hexagonal tantalum monophosphide in P-6m2, No. 187
functional: DFT-PBEsol
DOS near E$_F$ (about ±0.4 eV): 0.180 states/eV per atom
Voigt–Reuss–Hill shear modulus: 133.2 GPa
Hill Young's modulus E$_H$: 331.4 GPa
elastic tensor component C$_{11}$: 308.7 GPa
elastic tensor component C$_{12}$: 125.4 GPa
elastic tensor component C$_{13}$: 170.4 GPa

monoclinic Mg$_5$HgSTeSe$_4$ in Cm, No. 8
functional: DFT-PBEsol
average bond length from Te to its 4 closest atoms: 2.731 Å
average bond length from Se to its 4 closest atoms: 2.599 Å

trigonal CaZn$_2$Sb$_2$ (11-20) in P-3m1, No. 164, 4.4 Å film
functional: DFT-PBEsol
theoretical minimum direct energy gap: 1.563 eV
measured: bulk CaZn2Sb2 (P-3m1): band gap = 0.26 eV (polycrystal, thermal gap from the Seebeck maximum)

monoclinic CdHg$_4$ZnSe$_6$ in Cm, No. 8
functional: DFT-PBEsol
minimum distance between any two atoms: 2.461 Å

orthorhombic Co$_2$Ni$_3$ in Immm, No. 71
functional: MEAM (force field)
V/N: 11.0 Å3/atom

tetragonal ordered Hf$_{0.5}$Zr$_{0.5}$N (001) in I4$_1$/amd, No. 141, 4.5 Å film
functional: DFT-PBEsol
vacuum work function: 2.88 eV

L10 PdPt
functional: DFT-PBEsol
ρλ product along [001]: 4.242 10⁻¹⁶ Ω m²

TaNb5N6 in Pmm2, Hf substituting for Nb (site 3 of 3), 10% Hf
functional: DFT-PBE
remark: doubtful
total magnetic moment per cell: 0.166 Bohr magnetons
largest local spin magnetic moment μ$_{spin}$: 0.030 Bohr magnetons